Calculations on tetragonal TaTiN (P4/nmm, No. 129) with PBE yield a D(E) averaged from about 0.2 eV below to about 0.2 eV above EF of 0.969 states/eV per atom. Calculations on cubic perovskite SrNbO3 (Pm-3m, No. 221) (-1.5% axial strain along [110] at fixed cross-section) with LDA yield an elastic strain energy of 2.734 meV atom⁻¹ and a uniaxial tensile stress (negative in compression) of -4.811 GPa. Calculations on Mn3FeNi4 (P4/mmm) (+2% biaxial strain in the (001) plane) with PET-OMat-S (machine-learned potential) yield a volume of 12.1 Å^3/atom. With rev-vdW-DF2, we obtain for GeBi2Ga2Te7 (P3m1) (at 3 GPa) (remark: doubtful: the average over energy may be far from the value at the Fermi level itself, and can even change the other way) a D(E) averaged from about 0.4 eV below to about 0.4 eV above EF of 0.366 states/eV per atom. With CHGNet 0.3.0 (machine-learned potential), we obtain for orthorhombic WNiSi (Amm2, No. 38) (sheared by +3% between the [010] and [100] axes) an elastic strain energy of 0.919 meV atom⁻¹ and a tangential stress of 0.899 GPa. With MACE-MPA-0 (machine-learned potential), we obtain for orthorhombic ScBSb2 (Pmma, No. 51) (remark: doubtful: it includes the strain energy of another functional's geometry) a ΔHf of 0.19 eV/atom. Calculations on trigonal GeSnS2Se2 (P3m1, No. 156) with r2SCAN+D3(BJ) yield a mh* (harmonic average over directions) of 0.484 m_e. Calculations on NaNbO3 (Pm-3m) with vdW-DF-C09 yield a volume of 12.4 Å^3/atom. In the lab, it shows a volume of 12.24 Å³/atom (diffraction). With LDA, we obtain for a 2D slab of CaCl2 (uniaxial strain of +3% in the sheet plane, transverse to the shortest primitive vector, no Poisson relaxation) a computed energy band gap of 5.57 eV. With SevenNet-l3i5 (machine-learned potential), we obtain for tetragonal Al2GaAs3 (I-4m2, No. 119) (+2% (110) biaxial strain) a lowest optical-branch frequency at the BZ center (negative for an imaginary mode) of 83.89 1/cm. Calculations on cubic Hf3N4 (I-43d, No. 220) with PBE yield a computed energy band gap of 1.85 eV. As measured, Hf3N4 (cubic (c-Hf3N4), I-43d) has a band gap of 1.8 eV. With LDA, we obtain for a 2D slab of Bi2AsSb3Se4Te5 (uniaxial strain εxx = -1.2%, x ∥ shortest lattice vector) (remark: doubtful) an electron affinity of 4.59 eV. With PBEsol, we obtain for trigonal K2AgCl3 (P-3m1, No. 164) a low-frequency dielectric constant of 7.2. With PBEsol, we obtain for Mo4InSe8 (F-43m) (+3% uniaxial strain along [110]) a volume of 21.0 Å^3/atom. With LDA, we obtain for EuSrO2 (P4/mmm) a total magnetic moment per atom of 1.74 μ_B/atom. With PBE, we obtain for cubic ZnMn2Se4 (Fd-3m, No. 227) (+2.4% (001) biaxial strain) a total magnetic moment per atom of 1.13 μ_B/atom.